{"formula": "rock-salt EuO", "lab value": "saturation moment per atom = 3.4 μB (ground state)", "xc": "PBE+D3", "net magnetization [μ_B/atom]": 3.47}
{"formula": "NiO", "sg": "Fm-3m", "lab value": "formation enthalpy = -240 kJ/mol (cubic, 298 K)", "xc": "HSE", "ΔEf [eV/atom]": -1.48}
{"formula": "Rb4Ge(P2S6)2", "sg": "C2/c", "case": "structure relaxed with r2SCAN+rVV10", "lab value": "Rb4Ge(P2S6)2 (monoclinic): band gap = 3.0 eV", "xc": "DD-RSH-CAM with spin-orbit coupling", "calculated bandgap [eV]": 4.27}
{"formula": "Na3Sn2ClF6", "sg": "R-3c", "case": "on the r2SCAN structure", "lab value": "optical gap = 3.88 eV (UV-vis-NIR diffuse reflectance edge)", "xc": "G₀W₀@HSE06", "calculated bandgap [eV]": 5.98}
{"formula": "SrHfO3", "sg": "Pnma", "lab value": "a = 4.069 Å (perovskite, on the paper's own axes)", "xc": "GGA-PBEsol", "a [Å]": 5.782, "b-axis length [Å]": 8.132, "c [Å]": 5.741}
{"formula": "gamma-CuBr", "sg": "F-43m", "lab value": "volume = 23.09 Å³/atom (diffraction)", "xc": "r2SCANh", "V/N [Å3/atom]": 22.8}
{"formula": "NiSO4", "sg": "Cmcm", "lab value": "a = 5.155, b = 7.842, c = 6.338 Å (diffraction, on the paper's own axes)", "xc": "r²SCAN", "a [Å]": 5.163, "b-axis length [Å]": 7.850, "c [Å]": 6.293}
{"formula": "Ca5(BO3)3F", "sg": "Cm", "lab value": "volume = 12.59 Å³/atom (diffraction)", "xc": "r2SCAN+rVV10", "V/N [Å3/atom]": 12.4}
{"formula": "B2 TlBr", "lab value": "zone-centre TO phonon = 5.6 meV (CsCl type, 4 K)", "xc": "r2SCANh", "remark": "without LO-TO splitting", "highest Γ-point phonon frequency [cm^-1]": 33}
{"formula": "HgIn2S4", "sg": "Fd-3m", "case": "geometry optimized with r2SCAN", "lab value": "smallest direct gap = 1.75 eV (optical reflection)", "xc": "G₀W₀@HSE06", "calculated smallest valence-to-conduction band separation at the same k-point [eV]": 1.96}
{"formula": "β-FeB", "sg": "Pnma", "lab value": "saturation moment per atom = 0.56 μB (extrapolated to 0 K)", "xc": "RPBE", "net magnetization [μ_B/atom]": 0.61}
{"formula": "YbAgGe", "sg": "P-62m", "lab value": "ordered moment = 1.62 μB (for Yb, neutron diffraction)", "xc": "HSEsol", "Yb spin moment [Bohr magnetons]": 0.00}
{"formula": "rutile FeF2", "lab value": "bulk modulus = 101 GPa (rutile, ultrasonic)", "xc": "PBE+D3", "remark": "D3 may have made this false", "incompressibility [GPa]": 100}
{"formula": "AlB2-type HfB2", "sg": "P6/mmm", "lab value": "volume = 9.90 Å³/atom (diffraction)", "xc": "vdW-DF3-opt2", "V/N [Å3/atom]": 9.9}
{"formula": "corundum-type Mg4Nb2O9", "lab value": "volume = 10.79 Å³/atom (diffraction)", "xc": "HSEsol", "V/N [Å3/atom]": 10.5}
{"formula": "KSi2P3", "sg": "C2/c", "xc": "vdW-DF-cx", "ΔEf [eV/atom]": -0.37}
{"formula": "MnSiO3 clinopyroxene", "xc": "GGA-PBE", "isotropic modulus of rigidity [GPa]": 31.7, "polycrystalline elastic modulus E [GPa]": 79.4, "effective isotropic Poisson ratio": 0.254, "elastic stiffness c11 [GPa]": 71.8, "elastic stiffness c12 [GPa]": 19.4, "elastic stiffness c13 [GPa]": 51.1}
{"formula": "orthorhombic perovskite NaMnF3", "xc": "vdW-DF3-opt2", "Mn spin moment [Bohr magnetons]": 4.12}
{"formula": "zircon-type YCrO4", "lab value": "a = 7.112, c = 6.251 Å (diffraction)", "xc": "vdW-DF-cx", "a [Å]": 7.121, "c [Å]": 6.238}
{"formula": "2-MnP4", "lab value": "volume = 14.61 Å³/atom (diffraction)", "xc": "B3LYP", "V/N [Å3/atom]": 15.1}
{"formula": "α-Sb2O3", "lab value": "a = 11.1 Å (senarmontite (cubic))", "xc": "revPBE", "a [Å]": 12.696}
{"formula": "cubic TlI", "lab value": "a = 4.2 Å (cP2)", "xc": "revPBE+D3", "remark": "D3 may have made this false", "a [Å]": 4.345}
{"formula": "6H-B Ba3NiSb2O9", "xc": "B3LYP", "remark": "in its own antiferromagnetic order", "net magnetization [μ_B/atom]": 0.00}
{"formula": "BaCoF4", "sg": "Cmc21", "xc": "PBE0", "remark": "in its own antiferromagnetic order", "net magnetization [μ_B/atom]": 0.00}